Computed values

crystal; symmetry; system; functional; remark; calculated electronic band gap [eV]; measured
B2PN; -; two-dimensional crystal, +1.6% uniaxial strain along a shortest lattice vector, other dimensions held; HSE; -; 2.88; -
Hg3Te2S; P-3m1; -; LAK; -; 0.00; -
AlGaO3; Cm; +3% biaxial strain in the (100) plane, other dimensions held; PBE0@PBE; -; 5.21; AlGaO3 (alloy, R-3c): band gap 6.45 eV (film, XPS energy-loss onset)
ZnScInO4; R3m; -3% uniaxial strain along [1-100]; HSE; -; 3.42; -
PbSiC2; R3m; -3% biaxial strain in the (0001) plane; GGA-PBEsol; doubtful: the gap is so narrow that the bands may be crossed or inverted; 0.14; -
ordered WS0.5Se1.5; P3m1; +1.5% biaxial strain in the (0001) plane, other dimensions held; HSE06@PBE; -; 1.24; -
SnCSi6; P-42m; -1.5% biaxial strain in the (001) plane; LDA; -; 0.00; -
Co2RuPtCu4; P4mm; -; LDA; -; 0.00; -
Cu5Ni2; R-3m; +1.2% biaxial strain in the (0001) plane; GGA-PBEsol; -; 0.00; -
Sb2STe2; -; two-dimensional crystal; GGA-PBE; -; 0.86; -
Ga2AsBr; R3m; +1% biaxial strain in the (0001) plane; PBE0@PBE; doubtful: the step to a band edge, which was taken from another method's bands, may not hold here; 2.19; -
cubic strontium titanium trioxide; -; at 3 GPa; GGA-PBE; -; 1.84; SrTiO3 (perovskite, Pm-3m) at ambient pressure: band gap 3.25 eV (indirect)